DFT results

* 33R-CSi in R3m, uniaxial ε_[0001] = +1.6%, ε$_{⊥}$ = 0: Tersoff (force field) energy relative to the unstrained cell 4.449 meV/atom, uniaxial stress, positive in tension 8.724 GPa
* HfMoN$_{2}$ in P-6m2: GGA-PBEsol density of states within about 0.2 eV of the Fermi level 0.272 states/eV per atom, mean Fermi velocity 2.486 10⁵ m/s
* L10 FeNi in P4/mmm: WC magnetic moment 1.56 μB/atom [expt.: Fe0.5Ni0.5 (alloy, Fm-3m): saturation moment per atom = 1.69 μB (experimental value quoted from Swartzendruber et al.)]
* tetradymite-type Sb$_{2}$SeTe$_{2}$, +0.8% biaxial strain parallel to (0001): PET-OMat-S+D3(BJ) (machine-learned potential) (remark: without LO-TO splitting) highest zone-center phonon 176 cm-1 [expt.: unstrained Sb2SeTe2 (rhombohedral tetradymite-type, R-3m): highest zone-centre phonon = 168 cm⁻¹ (300 K, polarised micro-Raman)]
* Ta2O5 in Pmmn, +2.25% biaxial strain in the (001) plane: GGA-PBEsol volume 14.4 Å³/atom [expt.: unstrained Ta2O5 (Pmmm): volume = 12.73 Å³/atom (diffraction)]
* CdPb$_{3}$S$_{4}$ in Pmmm: GGA-PBE volume 25.4 Å³/atom
* K$_{2}$NbO$_{6}$Ta in C2: GGA-PBE volume 16.2 Å³/atom
* beta-N$_{4}$Si$_{3}$, +2.4% biaxial strain parallel to (0001): GGA-PBEsol static dielectric constant 8.4 [expt.: unstrained N4Si3 (P63/m): static permittivity = 7.9 (ceramic, hot-pressed, at 10 GHz)]
* Li2S in Pnma: vdW-DF-C09 electron effective mass 0.80 m_e
* ordered MoS$_{1.5}$Se$_{0.5}$ in P3m1: DFT-LDA theoretical band gap 0.62 eV [expt.: MoS1.5Se0.5 (alloy, P63/mmc): optical gap = 1.79 eV (1 layer, photoluminescence)]
* CuInSSe in R3m, -0.5% uniaxial strain along [11-20]: GGA-PBE energy relative to the unstrained cell 0.140 meV/atom, uniaxial stress, positive in tension -0.324 GPa
* RhIrO4 in Cmmm, at 12 GPa: GGA-PBEsol volume 10.0 Å³/atom
* ordered Al$_{0.2}$Sc$_{0.8}$N in I4/m: PET-OMat-S (machine-learned potential) volume 11.0 Å³/atom
* C$_{2}$HfN$_{2}$Ti$_{5}$ in C2: r²SCAN volume 12.0 Å³/atom
* Ge2CO6 in C222: GGA-PBE formation energy -1.22 eV/atom
* rhombohedral KNbO$_{3}$: GGA-PBE volume 13.4 Å³/atom [expt.: KNbO3 (P4mm): volume = 12.98 Å³/atom (diffraction)]